DFT results

GGA-PBEsol run on LaPd4In2, (101)-oriented film, thickness: approx. 9 Å, indexing: ordered cell, substitution: Cd for outermost In finished: calculated band gap = 0.00 eV
optB88-vdW run on TiTaMoRh (F-43m), (110) surface, 6.6 Å film finished: calculated band gap = 0.00 eV
HSE run on Zr2FeSi2 (P4/mbm), (100) surface, 12.3 Å film finished: calculated band gap = 0.00 eV
HSE run on (1 0 1)-oriented WCo5Al4 surface (P4/mmm, no. 123), t_film = 10.9 Å finished: calculated band gap = 0.00 eV
evGW0@r2SCAN run on Ca2Ti2SO5 (Fmm2, no. 42) finished: calculated band gap = 5.07 eV
HISS run on ZrNi5Al4 (P4/mmm, no. 123) finished: calculated band gap = 0.00 eV
r²SCAN run on ScZrTaO6 (P42nm, no. 102) finished: calculated band gap = 3.83 eV
HSE run on (10-10)-oriented WCo surface (R-3m, no. 166), t_film = 4.6 Å finished: calculated band gap = 0.00 eV
r²SCAN run on LuAu3, (100)-oriented film, ~7 Å thick, outermost Au replaced by Cu finished: calculated band gap = 0.00 eV
HSE run on hexagonal WO3 (P6/mmm, no. 191) finished: calculated band gap = 1.70 eV [observed: WO3 (P6/mmm): band gap = 2.81 eV (nanostructure, UV-vis diffuse reflectance)]
HISS run on TaSn3S6Se2 (Pm), sheet, 1 layer finished: calculated band gap = 0.00 eV
r2SCAN+SOC run on TaSn2 (P6422, no. 181) finished: calculated band gap = 0.00 eV
HSE run on MoPtPd, (110) film, about 11 Å thick (on the ordered crystal's own axes) finished: calculated band gap = 0.00 eV
HSE run on (11-20)-oriented InAl3As2Sb2 surface (P3m1, no. 156), t_film = 4.2 Å finished: calculated band gap = 2.27 eV
MN15 run on LaCsSTe (R3m, no. 160) finished: calculated band gap = 3.20 eV
DFT-LDA run on TiRh3, (111)-oriented film, thickness t ≈ 13 Å finished: calculated band gap = 0.00 eV